DFT results

According to PBE+D3(BJ), W2S3Se (space group Pmm2) has a volume per atom of 18.0 Å³ per atom. At the DFT (PBEsol) level, monoclinic GaIn<sub>3</sub>O<sub>6</sub> (space group Pm) shows a volume per atom of 12.5 Å³ per atom. At the DFT (PBEsol) level, rhombohedral CoNiSi<sub>4</sub> (space group R-3m) shows a volume per atom of 12.7 Å³ per atom. According to DFT (PBEsol), trigonal CaMg<sub>2</sub>Sb<sub>2</sub> (space group P-3m1) has a volume per atom of 27.9 Å³ per atom. Experiment gives it a volume of 28.51 Å³/atom (diffraction).